DFT results

## hexagonal BaCaBO3F (P-6)
r2SCAN+D3(BJ)-ATM results
CBM effective mass: 0.53 m_e

## rhombohedral ZrTe2 (R-3m), +1% biaxial strain in the (0001) plane, other dimensions held
r2SCAN+D3(BJ) results
DOS within ~0.2 eV of E_F: 0.183 states/eV per atom
mean Fermi speed: 3.912 10⁵ m/s
ΔE vs. the undeformed cell: 1.787 meV per atom
mean in-plane normal stress in the tension-positive convention: 0.899 GPa

## tetragonal Ta2CrMn (P4/mmm)
SevenNet-0 (machine-learned potential) results
frequency of the lowest Γ-point optical mode (negative values denote imaginary frequencies): 82.73 1/cm

## Ca3Al2Te6 (R3)
PBEsol results
frequency of the lowest Γ-point optical mode (negative values denote imaginary frequencies): 37.89 1/cm

## SrSbBiO6 (P312), +3% uniaxial strain along [11-20]
r2SCAN results
unit cell dimension a: 5.423 Å
c-axis lattice parameter: 5.329 Å
ρ: 6.166 g/cc
mean nearest-neighbour (NN) spacing: 2.077 Å
shortest Bi nearest-neighbour distance: 2.107 Å
maximum first-shell Bi–neighbour separation r_max: 2.132 Å

## orthorhombic Ca3SSe2 (Immm)
r2SCAN results
hole effective mass m_h* harmonically averaged over directions: 0.493 m_e

## tetragonal Cd2OTe (I-42d), +3% biaxial strain in the (001) plane
r2SCAN+rVV10 results
DOS within ~0.2 eV of E_F: 0.109 states/eV per atom

## tetragonal KRbH2I4 (I422)
LDA results
volume per atom: 32.1 Å³/atom

## SiO2 (I-42d), +1% uniaxial strain along [110]
LDA results
computed direct gap E_g,dir: 5.674 eV
experiment: unstrained SiO2 (P42/mnm): optical gap 8.75 eV (single crystal, 290 K, optical absorption threshold)

## rhombohedral BeMg3Se4 (R3m)
SOGGA results
hole effective mass m_h* harmonically averaged over directions: 0.465 m_e

## tetragonal BaMgAu (P4/nmm)
r2SCAN results
formation enthalpy: -0.58 eV per atom

## tetragonal Ba2AgAu4As3 (P-4m2)
r2SCAN results
remark: without LO-TO splitting
highest phonon wavenumber at q = 0 (without LO–TO splitting): 184 1/cm

## tetragonal Li5PS (P4/mmm), +0.8% uniaxial strain along [001]
r2SCAN results
unit cell dimension a: 4.057 Å
c-axis lattice parameter: 6.035 Å
ρ: 1.634 g/cc
mean nearest-neighbour (NN) spacing: 2.499 Å
shortest P nearest-neighbour distance: 2.602 Å
maximum first-shell P–neighbour separation r_max: 2.869 Å

## triclinic AgCuCdSnSeS3 (P1), -3% biaxial strain in the (010) plane
PET-MAD-S 1.6 (machine-learned potential) results
volume per atom: 23.0 Å³/atom

## orthorhombic V5Pd (Cmmm)
HSE06 results
frequency of the lowest Γ-point optical mode (negative values denote imaginary frequencies): 150.3 1/cm

## tetragonal ZnNbPt2 (P4/mmm)
LDA results
volume per atom: 14.6 Å³/atom

## tetragonal HfZr3O8 (I-42m)
PBEsol results
ρ: 7.284 g/cc
mean nearest-neighbour (NN) spacing: 2.068 Å
unit cell dimension a: 5.060 Å
c-axis lattice parameter: 10.33 Å
average distance from Hf to its 4 nearest neighbors: 2.058 Å
average distance from Zr to its 4 nearest neighbors: 2.077 Å

## tetragonal Pd2InTi (P4/mmm)
HSE06 results
remark: without LO-TO splitting
highest phonon wavenumber at q = 0 (without LO–TO splitting): 239 1/cm

## trigonal Na2CdSTe (P3m1)
PBEsol results
hole effective mass m_h* harmonically averaged over directions: 0.326 m_e
shear modulus (VRH average): 13.98 GPa
modulus of elasticity (Hill average): 35.97 GPa
single-crystal elastic constant C11: 55.73 GPa
single-crystal elastic constant C12: 27.93 GPa

## tetragonal CHN (I4mm), at 1.5 GPa
r2SCAN+D3(BJ) results
volume per atom: 11.2 Å³/atom

## Y3FeZn2 (P4/mmm)
PET-OMat-S (machine-learned potential) results
bulk modulus K: 45 GPa

## Ag2H6N2IBr (Pm)
PBEsol results
remark: without LO-TO splitting
highest phonon wavenumber at q = 0 (without LO–TO splitting): 3357 1/cm

## BAl4Sb5 (Cm)
AM05 results
formation enthalpy: 0.09 eV per atom

## tetragonal Mg2CuGaSe4 (I-42m), +0.8% uniaxial strain along [110]
r2SCAN results
average transverse strain: -0.242 %